{"formula": "cristobalite-like boron phosphate", "xc": "DFT (PBE)", "shear modulus [GPa]": 61, "Young's modulus [GPa]": 136}
{"formula": "Cs3HoTe3", "sg": "C2/m", "xc": "DFT (PBE)", "volume [Å³ per atom]": 54.9}
{"formula": "BaNiBi3", "sg": "P63/mmc", "xc": "DFT (r2SCAN)", "energy of formation [eV per atom]": -0.37}
{"formula": "ReTeS", "sg": "F-43m", "xc": "r2SCAN+rVV10", "density [g/cm³]": 8.98, "energy above competing phases [meV/atom]": -30, "cohesive energy [eV/atom]": 4.97}
{"formula": "strontium carbonate", "sg": "R3m", "xc": "hybrid DFT (HSE06)", "calculated band gap [eV]": 6.27}
{"formula": "DyCuSb2", "sg": "P4/nmm", "xc": "DFT (r2SCAN)", "energy given off on taking up O2 [eV per molecule]": 9.51, "mass that the first step takes up as O2 [%]": 3.4}
{"formula": "Tl2AgFeBr6", "sg": "I4/m", "xc": "r2SCAN+rVV10", "largest atomic moment [μB]": 3.86, "magnetisation [T]": 0.00, "lead of parallel spins over the best other order [meV per magnetic atom]": -65}
{"formula": "niobium dioxide", "sg": "I41/a", "xc": "DD-r2SCANH with spin-orbit coupling", "excess of the least direct gap over the band gap by DD-r2SCANH [eV]": 0.29}
{"formula": "SClF3", "sg": "P-43m", "xc": "r2SCAN+D4", "net moment [μB per atom]": 0.00}
{"formula": "NaMn2F6", "sg": "Pc", "xc": "r2SCAN+U", "volume [Å³ per atom]": 13.1}
{"formula": "LiMnAs", "sg": "P4/nmm", "xc": "DFT (r2SCAN)", "volume [Å³ per atom]": 17.4, "experiment": "volume = 18.72 Å³/atom (diffraction)"}
{"formula": "bismuth telluroiodide", "sg": "Pnma", "xc": "r2SCAN+rVV10", "energy of formation [eV per atom]": -0.38, "experiment": "BiTeI (P3m1): formation enthalpy = -82.58 kJ/mol (298 K, EMF data of Aliev and Babanly 2008)"}
{"formula": "SrBiO2Cl", "sg": "Cmcm", "xc": "r2SCAN+rVV10", "density [g/cm³]": 6.18, "energy above competing phases [meV/atom]": -55, "cohesive energy [eV/atom]": 4.57}
{"formula": "sodium cyanate", "sg": "P212121", "xc": "DFT (PBE)", "density [g/cm³]": 1.56, "energy above competing phases [meV/atom]": 41, "cohesive energy [eV/atom]": 5.25}
{"formula": "KCrVO6", "sg": "P-1", "xc": "r2SCAN+rVV10", "volume [Å³ per atom]": 13.9}
{"formula": "rubidium lead bromide", "sg": "Pnma", "xc": "hybrid DFT (HSE06)", "calculated band gap [eV]": 3.65}